formula; symmetry; system; method; remark; highest Γ-point phonon frequency [cm-1]; experimental value
ordered GaSe0.875S0.125; P3m1; -; SevenNet-0+D3(BJ) (machine-learned potential); without LO-TO splitting; 289; -
titanium dioxide (TiO2); P4_2/mnm; with the lattice vectors of SnO2; PBEsol; without LO-TO splitting; 623; unstrained TiO2 (rutile, P42/mnm): highest zone-centre phonon 24.78 THz (B2g mode, Raman scattering)
As2In2Sr; P6_3/mmc; uniaxial [11-20] strain of -2.4%; MACE-MPA-0 (machine-learned potential); without LO-TO splitting; 188; -
CuKN2Pb; P-4m2; -; PET-MAD-S 1.6 (machine-learned potential); without LO-TO splitting; 384; -
CuIn2; Fm-3m; -; r2SCAN; without LO-TO splitting; 154; -
Hf2V2GeSi; P4mm; -; PET-OMat-S (machine-learned potential); without LO-TO splitting; 364; -
zinc-blende cadmium selenide; F-43m; under biaxial strain of +1.5% in the (111) plane; r2SCAN; without LO-TO splitting; 159; unstrained CdSe (zincblende, F-43m): zone-centre TO phonon 169 cm⁻¹ (300 K)
barium hexaboride (BaB6); Pm-3m; -3.6% biaxial strain parallel to (110), zero out-of-plane strain; PET-OMAD-S+D3(BJ) (machine-learned potential); without LO-TO splitting; 1257; -
AlGaN3Sc; P3m1; -; PET-MAD-S 1.6 (machine-learned potential); without LO-TO splitting; 741; -
Hg6S5Se; P3m1; -; PET-MAD-S 1.6 (machine-learned potential); without LO-TO splitting; 274; -
B8MnMoZr2; Pmmm; -; PET-OMat-S (machine-learned potential); without LO-TO splitting; 808; -
ordered Sn0.125Ge0.875; Amm2; -; PET-MAD-S 1.6 (machine-learned potential); without LO-TO splitting; 275; Sn0.125Ge0.875 (alloy, diamond cubic, biaxially strained, Fd-3m): highest zone-centre phonon 291.1 cm⁻¹ (film, 300 K, Raman spectroscopy)
SnBiSbTe4; -; sheet, +3% biaxial strain in its plane; LDA; without LO-TO splitting; 155; -
ordered Si0.5Ge0.5; Pmma; +3% biaxial strain parallel to (010), zero out-of-plane strain; GFN1-xTB (tight binding); without LO-TO splitting; 364; Si0.5Ge0.5 (diamond-type random alloy, Fd-3m): highest zone-centre phonon 490 cm⁻¹ (film, 300 K, Raman scattering)
Al2AsGaSb2; Cm; -; PBEsol; without LO-TO splitting; 339; -
As2In3P; Imm2; -; GFN1-xTB (tight binding); without LO-TO splitting; 326; -
O6SnSr2Zr; P4/mbm; -; SevenNet-l3i5 (machine-learned potential); without LO-TO splitting; 780; -
CoFeNi6; Fm-3m; -; MEAM (force field); without LO-TO splitting; 305; -
Mn6Cd2CN; P4/mmm; -; PET-OMat-S (machine-learned potential); without LO-TO splitting; 568; -
hcp Ir; P63/mmc; -1% biaxial strain in the (0001) plane; SevenNet-0 (machine-learned potential); without LO-TO splitting; 100; -
GeHfO8SiW; Imm2; -; SevenNet-0 (machine-learned potential); without LO-TO splitting; 797; -
B2 AlNi; Pm-3m; -; MACE-MPA-0 (machine-learned potential); without LO-TO splitting; 275; -
CdI2; -; sheet, +0.75% biaxial strain in its plane; PBEsol; without LO-TO splitting; 144; -
Hf3NbO8; C222; -; SevenNet-l3i5 (machine-learned potential); without LO-TO splitting; 756; -